When ordered Hg0.5Zn0.5S (No. 156) is calculated with DFT (PBEsol), the mean atomic volume is 22.2 A^3/atom.

When MgCd2ZnSe4 (No. 38) is calculated with PET-OMAD-S+D3(BJ) (machine-learned potential), the mean atomic volume is 25.3 A^3/atom.

When SrYCo4C4 (No. 22) (under biaxial strain of -3% in the (001) plane) is calculated with DFT (PBEsol), the mean atomic volume is 10.9 A^3/atom.

We ran DFT (PBE) on baddeleyite-type TiO2 (No. 14) and found that its mean atomic volume is 10.0 A^3/atom. As measured, it has a volume of 8.68 Å³/atom (diffraction).

We ran DFT (PBEsol) on wurtzite ZnO (P63mc) and found that its mean atomic volume is 11.9 A^3/atom. When it is measured, the volume is 11.90 Å³/atom (293 K, diffraction).

We ran DFT (PBEsol) on ZrSi2Ge3 (No. 156) and found that its mean atomic volume is 23.5 A^3/atom.

When ordered Cd0.5Zn0.5Se (No. 156) is calculated with r2SCAN+D3(BJ), the mean atomic volume is 25.2 A^3/atom.

We ran optB88-vdW on antiperovskite Sr3PbO and found that its mean atomic volume is 27.5 A^3/atom. Experiment gives it a volume of 27.32 Å³/atom (diffraction).